compound & symmetry & case & functional & remark & result & experiment \\
\hline
FeHg₇As₈P₈ & P1 & - & r2SCAN+rVV10 & - & incompressibility 37 GPa & - \\
Ti₆Si₂O & P6̄2m & - & r2SCAN & - & density 4.67 g/cm^3; energy relative to competing phases 250 meV atom⁻¹; E_coh 5.38 eV atom⁻¹; total density of states (TDOS) at EF 0.65 per eV per atom & - \\
β-strontium cyanamide & - & - & HSE06 with spin-orbit coupling where it matters, over all directions & - & electron effective mass m* 0.59 m_e & - \\
Zr₆Pd₇Al₁₆ & Fm3̄m & - & PBEsol & - & density 6.12 g/cm^3; energy relative to competing phases -27 meV atom⁻¹; total density of states (TDOS) at EF 0.30 per eV per atom & - \\
Sc3TaRu4 & I4/mmm & - & r2SCAN & - & shear modulus 88 GPa; E-modulus 226 GPa & - \\
orthorhombic Ag₃Sn & - & - & r2SCAN+rVV10 & - & magnetic moment 0.0 μB/atom & - \\
CdSbP & Pna21 & (201) surface & r2SCAN+rVV10 & - & surface energy γ 0.6 J/m^2 & - \\
Ra3CaO4 & C2/m & - & r2SCAN & - & density 7.75 g/cm^3; energy relative to competing phases 100 meV atom⁻¹; E_coh 4.83 eV atom⁻¹ & - \\
CuTaS₃ & Pnma & - & HSE06 & - & theoretical bandgap energy 1.1 eV & band gap 1.24 eV (photoluminescence) \\
BiInO4 & P2/c & - & r2SCAN & - & incompressibility 146 GPa & - \\
tetradymite-type Sb₂Te₂Se & - & - & r2SCAN+D4 & - & magnetic moment 0.0 μB/atom & - \\
W₁₁Al₄ & P1̄ & (100) surface & r2SCAN & - & surface energy γ 2.8 J/m^2 & - \\
Y₂SiCl₂ & R3̄m & (0001) surface & HSE06, as a correction to r2SCAN+rVV10 & - & IP_HSE06 4.44 eV; EA (HSE06, most stable surface) 4.17 eV & - \\
Ba₄As₃ & I4̄3d & - & r2SCAN & - & highest magnetic moment on any atom 0.09 Bohr magnetons; μ0M 0.02 T; magnitude of the spin polarization at the Fermi level 23 % & - \\
GdYAl & Pnma & - & r2SCAN & - & γ (most stable face and termination) 1.05 J/m^2; Φ (lowest-energy face, lowest-energy termination) 3.10 eV & - \\
Pa & I4/mmm & (110) surface & r2SCAN & - & surface energy γ 1.5 J/m^2 & - \\
CsMo₆Te₇ & R3̄ & - & r2SCAN+rVV10 & - & atomic volume 28 A^3/atom & - \\
gadolinium fluoride sulfate & P2₁/c & - & PBEsol ΔSCF, scaled to measurement & - & estimated position of the lowest-energy 4f–5d absorption of trivalent cerium 4.65 eV & - \\
V₃SiN & Cmcm & (130) surface & r2SCAN & - & work function 4.2 eV & - \\
bismuth orthoborate & P2₁/c & - & r2SCAN & - & theoretical direct gap Eg^dir 3.69 eV & - \\
BaTm₂O₄ & Cmcm & - & r2SCAN & - & density 8.47 g/cm^3; energy relative to competing phases 48 meV atom⁻¹ & - \\
TbPt₇Ge₂ & I4/mmm & - & r2SCAN & 4f moments left out & magnetic moment 0.0 μB/atom & - \\
Lu2Mo4O15 & P21/c & - & HSE06 & - & atomic volume 16 A^3/atom & - \\
zincite (zinc oxide) & - & copper substitutional on zinc & the study of a defect (r2SCAN, against HSE06's band edges) & - & mid-gap defect formation energy in the most favourable chemical-potential limit 0.87 eV & - \\
La₃PtGe₃ & Imm2 & (001) surface & r2SCAN & on the first side of (001), C next to La, H to Ge and La & r2SCAN CH₄(g) dissociative chemisorption barrier 1.014 eV; r2SCAN CH₄* dissociation barrier 1.15 eV; DFT-r2SCAN transition-state energy for bond cleavage in CH₄ 1.01 eV; EFS(CH₄ dissociation, adjacent fragments, r²SCAN) 0.49 eV & - \\
Li4Mn3Ti2O10 & P-1 & - & r2SCAN+U & - & incompressibility 100 GPa & - \\
Sc₂Rh₃Ga & R3̄m & (112̄3) surface & r2SCAN & on (11−23), C next to Rh and Sc, H to Rh & r2SCAN CH₄(g) dissociative chemisorption barrier 0.295 eV; r2SCAN CH₄* dissociation barrier 0.56 eV; DFT-r2SCAN transition-state energy for bond cleavage in CH₄ 0.29 eV; EFS(CH₄ dissociation, adjacent fragments, r²SCAN) -0.72 eV & - \\
FeCo₃B₄ & Pm & Al as a dilute alloying solute & r2SCAN & - & dissolution energy of aluminum -0.10 eV; solution energy of Al referenced to its chemical potential at saturation 0.41 eV; misfit volume of Al 2.0 Å³ & - \\
spinel CdAl2O4 & Fd-3m & - & r2SCAN & - & magnetic moment 0.0 μB/atom & - \\
W₄Mo & I4/m & - & r2SCAN & - & magnetic moment 0.0 μB/atom & - \\
CdMoTeO6 & P-421m & - & HSE06 & - & theoretical direct gap Eg^dir 4.40 eV & band gap 3.59 eV (tetragonal) \\
YTiNbO6 & P21/c & neutral O vacancy & r2SCAN & - & change in total cell magnetization due to one vacancy 0.00 Bohr magnetons & - \\